First-principles data

Q: What does HSE06@PBE give for Zn₂CdS₃ (P3m1, no. 156)?
A: The calculated electronic band gap is 2.4 eV.

Q: What does PBE give for Nb₂TaP₃ (Fdd2, no. 43) ((001) in-plane biaxial strain of +1.5%, no out-of-plane cell relaxation)?
A: The calculated electronic band gap is 0.0 eV.

Task: estimate the PBE0 result for CrNaP₂S₇ (C2, no. 5) (biaxially strained by +2.4% in the (001) plane).
Answer: calculated electronic band gap 3.5 eV

Task: estimate the LDA result for CaCu5-type Ni₅La (at 8 GPa).
Answer: calculated electronic band gap 0.0 eV
Experimentally, Ni5La (Haucke compound, P6/mmm) at ambient pressure has a band gap of 0 eV (a metal, no gap).

Task: estimate the PBEsol result for MnS (Cmc2₁, no. 36) (uniaxial strain ε = -1% along [001]).
Answer: calculated electronic band gap 1.2 eV

Task: estimate the BLYP result for AgAuCsCl₃ (Ama2, no. 40) (biaxially strained by +3.6% in the (001) plane).
Answer: calculated electronic band gap 2.0 eV

Q: What does revPBE give for Cd₂K₄CS₂ (P4/mmm, no. 123) (at 1.5 GPa)?
A: The calculated electronic band gap is 0.0 eV.

Q: What does HSE06@PBE give for Al2PSb (P3m1) (-3% uniaxial strain along [11-20])?
A: The calculated electronic band gap is 0.7 eV.

Task: estimate the HSE06@PBE result for Pb2CaI6 (P3m1) (+1.5% biaxial strain in the (0001) plane).
Answer: calculated electronic band gap 2.9 eV

Q: What does HSE06 give for TaK₂PO₆ (Fm-3m, no. 225)?
A: The calculated electronic band gap is 4.4 eV.

Task: estimate the PBE result for NbInBa₄O₈ (C2/m, no. 12) (biaxially strained by +2% in the (100) plane).
Answer: calculated electronic band gap 2.5 eV

Task: estimate the r2SCANh result for NbVO₅ (Pm, no. 6).
Answer: calculated electronic band gap 2.0 eV

Task: estimate the HSE06@PBE result for InBN₂ (R3m, no. 160).
Answer: calculated electronic band gap 1.9 eV

Task: estimate the PBE+D3(BJ) result for B2NP (P-6m2) (at 2 GPa).
Answer: calculated electronic band gap 0.4 eV

Q: What does PBE0 give for W₂ZnCdO₈ (P2, no. 3) (biaxially strained by +1.6% in the (100) plane)?
A: The calculated electronic band gap is 5.0 eV.

Q: What does HSE06 give for 1T-HfS₂ (P-3m1, no. 164)?
A: The calculated electronic band gap is 1.8 eV.
In the lab, it shows a band gap of 1.96 eV (indirect).

Task: estimate the PBE+D3(BJ) result for NbReS2Se2 (P-6m2) (at 6 GPa).
Answer: calculated electronic band gap 0.0 eV

Task: estimate the PBE0@PBE result for ZrAl₂CaO₆ (I-42m, no. 121) (at 5 GPa).
Answer: calculated electronic band gap 5.4 eV

Q: What does LDA (VWN) give for VTaSe4 (P-6m2) (+1.6% biaxial strain in the (0001) plane)?
A: The calculated electronic band gap is 0.0 eV.

Task: estimate the HSE06@PBE result for GaB₂N₃ (Imm2, no. 44) (biaxially strained by +0.8% in the (001) plane).
Answer: calculated electronic band gap 4.3 eV

Task: estimate the PBEsol result for rutile HfO₂ (P4₂/mnm, no. 136).
Answer: calculated electronic band gap 3.9 eV
Experimentally, HfO2 (phase not stated) has a band gap of 5.6 eV.

Task: estimate the LDA result for Ga2Al2SnO8 (C2/m).
Answer: calculated electronic band gap 2.8 eV

Task: estimate the PBEsol result for rhombohedral AgBiSe2 (R-3m) (-1.2% biaxial strain in the (11-20) plane).
Answer: calculated electronic band gap 0.0 eV
Experiment gives unstrained AgBiSe2 (P-3m1) a band gap of 0.6 eV (at an unstated temperature).

Task: estimate the GFN1-xTB (tight binding) result for SnGeSi₆ (Amm2, no. 38) (under uniaxial strain of +1.6% in the [010] direction, other dimensions fixed).
Answer: calculated electronic band gap 0.0 eV